{"compound": "NiW", "space_group": "Pmm2", "method": "PBEsol", "volume [Å3/atom]": 13.1}
{"compound": "CdZnO2", "space_group": "P3m1, No. 156", "system": "-0.75% biaxial strain in the (0001) plane", "method": "revPBE", "volume [Å3/atom]": 14.9}
{"compound": "ScIn3N4", "space_group": "P3m1, No. 156", "system": "-0.8% biaxial strain in the (0001) plane", "method": "HSE06", "computed Eg (direct) [eV]": 1.601}
{"compound": "Zn4ZrSb2As2", "space_group": "P4/mmm", "system": "-3% biaxial strain in the (001) plane", "method": "PBEsol", "volume [Å3/atom]": 20.9}
{"compound": "Ba3ZnP2S", "space_group": "P4/mmm", "system": "at 0.5 GPa", "method": "PBE", "volumetric strain [%]": -1.394}
{"compound": "CaCO3", "space_group": "Pnma", "system": "-0.8% biaxial strain in the (001) plane", "method": "PET-OMat-S (machine-learned potential)", "volume [Å3/atom]": 12.8, "measured": "unstrained CaCO3 (Pnma): volume 11.36 Å³/atom (diffraction)"}
{"compound": "Ga4SeS3", "space_group": "P3m1", "system": "at 1 GPa", "method": "PBE+D3(BJ)", "volume [Å3/atom]": 21.5}
{"compound": "WMo3", "space_group": "P4/mmm", "method": "revTPSS", "density of states within about 0.2 eV of the Fermi energy [states/eV per atom]": 0.533, "average band velocity magnitude at EF [10⁵ m/s]": 5.026}
{"compound": "BiSbSeTe2", "system": "sheet, +3% uniaxial strain in its plane, at right angles to a shortest lattice vector", "method": "r2SCAN", "in-plane lateral strain [%]": -0.607}
{"compound": "NbCrCN", "space_group": "P3m1, No. 156", "method": "MACE-MPA-0 (machine-learned potential)", "c44 [GPa]": 102.4, "VRH Poisson's ratio": 0.323, "polycrystalline longitudinal sound velocity [km s⁻¹]": 7.494, "speed of sound (shear waves, polycrystal) [km s⁻¹]": 3.829, "Debye temperature from elastic wave velocities [K]": 598.8}
{"compound": "CoPt2NiGe4", "space_group": "Pm, No. 6", "method": "PBEsol", "formation energy [eV/atom]": -0.44}
{"compound": "SnMoSSe3", "space_group": "P3m1, No. 156", "method": "PBE+D3(BJ)", "formation energy [eV/atom]": -0.33}